Simulation summary

## trigonal VMoSe₃S (P3m1, trigonal), at 3 GPa
r2SCAN+rVV10 results
density of states at the Fermi energy: 0.115 states/eV per atom
DOS spin polarization near EF: -64.46 %
maximum spin magnetic moment on a single atom: 1.010 Bohr magnetons

## orthorhombic Ir₃Co (Cmmm, orthorhombic)
PBEsol results
atomic volume: 13 Å³ per atom

## PbSb2O6-type CaSb₂O₆ (P3̄1m, trigonal)
HSE06@PBE results
calculated minimum direct band gap: 4.914 eV

## NiBi2Te4, sheet
HSE06 results
calculated E_gap: 0.0 eV

## cubic Li₂InSn (Fm3̄m, cubic), at 8 GPa
PBEsol results
remark: without LO-TO splitting
highest optical phonon frequency at Γ: 357 1/cm

## Re3SnS6Se2 (Pm)
PBE+D3(BJ) results
atomic volume: 19 Å³ per atom

## trigonal ScGe₂SbTe₅ (P3m1, trigonal), +1.5% biaxial strain in the (0001) plane, other dimensions held
GLLB-SC results
mh* (harmonic average over directions): 0.173 mₑ

## monoclinic VW₂MoSi₈ (P2/m, monoclinic)
r2SCAN results
density of electronic states g(E) within roughly 0.4 eV on either side of the Fermi level: 0.237 states/eV per atom

## monoclinic Na₃F₂Cl (C2/c, monoclinic)
PBEsol results
effective mass of electrons: 0.49 mₑ

## 1T-PtSe₂, -2% biaxial strain in the (0001) plane
optB88-vdW results
remark: doubtful: it relaxed to a cell whose proportions differ from the given one's by over 8%
atomic volume: 22 Å³ per atom
measured: unstrained PtSe2 (P-3m1): volume 20.18 Å³/atom (diffraction)

## wurtzite InP
PBE+D3(BJ) results
lowest zone-center optical phonon frequency (negative if imaginary): 47.79 1/cm

## tetragonal SrCa₆Cd (P4/mmm, tetragonal)
LDA results
calculated E_gap: 0.0 eV

## monoclinic CuSe₂O₅ (C2/c, monoclinic), +1.5% biaxial strain in the (010) plane, other dimensions held
r2SCAN+D3(BJ) results
remark: not the ground state
average of the two in-plane principal stresses (tension taken as positive): 0.865 GPa

## monoclinic ordered W₀.₇₅Mo₀.₂₅Se₁.₅Te₀.₅ (Pm, monoclinic), -2.4% biaxial strain in the (001) plane
PBE+D3(BJ) results
atomic volume: 20 Å³ per atom

## Mg2ZnO3 (Immm), +3% biaxial strain in the (001) plane
PBE results
calculated minimum direct band gap: 3.102 eV

## monoclinic Hg₃Bi₂S₂Cl₈ (C2/m, monoclinic)
r2SCAN+rVV10 results
effective mass of electrons: 1.45 mₑ

## hexagonal GaS (P6̄m2, hexagonal), +3% biaxial strain in the (0001) plane
CHGNet 0.3.0+D3(BJ) (machine-learned potential) results
atomic volume: 22 Å³ per atom
measured: unstrained GaS (P63/mmc): volume 21.57 Å³/atom (diffraction)

## tetragonal ordered Hf₀.₂₅Zr₀.₇₅O₂ (P4̄m2, tetragonal), +2.25% biaxial strain in the (100) plane
PBE0@PBE results
calculated minimum direct band gap: 6.819 eV

## ZnSe (R3m)
PBEsol results
mh* (harmonic average over directions): 0.232 mₑ
measured: ZnSe (F-43m): hole mass 0.6 m_e (density-of-states)

## orthorhombic Pb₂SnTiO₆ (Imm2, orthorhombic)
PBEsol results
calculated E_gap: 2.6 eV

## tetragonal GeZn₂O₄ (I4̄2m, tetragonal)
PBE results
atomic volume: 14 Å³ per atom
measured: GeZn2O4 (R-3): volume 13.41 Å³/atom (diffraction)

## orthorhombic RuCo₃NiSi₁₀ (Imm2, orthorhombic)
PBEsol results
density of electronic states g(E) within roughly 0.4 eV on either side of the Fermi level: 0.362 states/eV per atom

## orthorhombic ScTaAl₂ (Pmn2₁, orthorhombic), +1% biaxial strain in the (001) plane
PBEsol results
a: 3.807 angstrom
cell length b: 7.536 angstrom
lattice constant c: 5.171 angstrom
density: 6.266 g cm⁻³
nearest-neighbor distance averaged over all atoms: 2.651 angstrom
shortest bond length from Ta to its first coordination sphere: 2.692 angstrom

## rhombohedral ScIn₂AlO₆ (R3, rhombohedral)
SevenNet-l3i5 (machine-learned potential) results
formation energy: -2.4 eV/atom